First-principles data

Crystal & Space group & System & Theory & Remark & Result & observed \\
\hline
tantalum diselenide & R-3m & nanosheet, 2-layer stack & rVV10 & - & WF 4.83 eV & TaSe2 (P63/mmc): work function = 5.5 eV (film, 4 layers, in-situ ultraviolet photoemission) \\
ordered Al0.5Ga0.5O & Imm2 & - & RPA@r²SCAN & doubtful: it includes the strain energy of another functional's geometry & excess enthalpy over a mechanical mixture of Immm GaO and Immm AlO -50.34 meV atom⁻¹ & - \\
ordered Zn0.75Cd0.25O2 & R-3 & - & DFT-r2SCAN & - & calculated electronic band gap 2.58 eV & - \\
In8N3As5 & Pmm2 & Se substituting for As (site 1 of 3), 1 in 10 & DFT-PBEsol & - & substitution energy E_sub -0.81 eV & - \\
GaNbZr & P4/nmm & neutral niobium monovacancy (V_{Nb}), supercell size: 24 atoms, reference: pure elements & vdW-DF3-opt2 & doubtful: it includes the strain energy of another functional's geometry & E_form 2.52 eV & - \\
Mo5Ta3 & I4/mmm & - & DFT-PBEsol & - & lowest optical-branch frequency at the BZ center (negative for an imaginary mode) 115.7 cm^-1 & - \\
Sc6IrSb2 & P-62m & (10-10) surface, 13.2 Å film & DFT-r2SCAN & - & surface energy per unit area 1.01 J/m² & - \\
Zn8SSe7 & P3m1 & neutral Zn vacancy (site 8 of 8), 48-atom cell & r²SCAN+D3(BJ)-ATM & - & calculated widest band gap in the vicinity of the Fermi level 1.899 eV; calculated energy separation between the highest filled and lowest empty states 0.000 eV & - \\
NaAcPb2SeS3 & Imm2 & - & SevenNet-l3i5 (machine-learned potential) & - & volume per atom 27.8 A^3/atom & - \\
Ni2SbZr2 & P4/mbm & (100) slab, t_film = 10.2 Å & DFT-r2SCAN & - & average DOS within approximately ±0.2 eV of the Fermi level 0.635 states/eV per atom & - \\
Ti2Co2NiSi4 & P-3m1 & (11-20) surface, 3.8 Å film & DFT-PBEsol & - & calculated electronic band gap 0.00 eV & - \\
CuO6Ru2 & P42/mnm & (100) slab, t_film = 6.7 Å & DFT-HSE06 & doubtful: it includes the strain energy of another functional's geometry & surface energy per unit area 0.86 J/m² & - \\